Simulation summary

| Compound | Space group | System | Method | Remark | Volume [Å³ per atom] | expt. |
|---|---|---|---|---|---|---|
| TaW3GeSi7 | Cm | - | GGA-PBE | - | 14 | - |
| monoclinic CuInI4 | P2/m | 1.5 GPa | PET-OMAD-S+D3(BJ) (machine-learned potential) | - | 28 | - |
| rock-salt ZrC | Fm-3m | - | GGA-PBEsol | doubtful | 13 | volume 12.98 Å³/atom (298 K, diffraction) |
| Mn2AlB2 MAB phase | - | ε_[100] = +0.5%, uniaxial | PET-OMat-S (machine-learned potential) | - | 9 | unstrained Mn2AlB2 (Cmmm): volume 9.35 Å³/atom (diffraction) |
| tetragonal KInClBr | P4mm | -1% equibiaxial strain in (100) | MACE-MPA-0 (machine-learned potential) | - | 30 | - |
| monoclinic In2ScAlN4 | Cm | ε_[100] = +1%, uniaxial | WC | - | 14 | - |
| La2YScO6 | P3m1 | - | GGA-PBE | - | 15 | - |
| rhombohedral In3Ga3AlSb7 | R3m | - | PET-MAD-S 1.6+D3(BJ) (machine-learned potential) | - | 31 | - |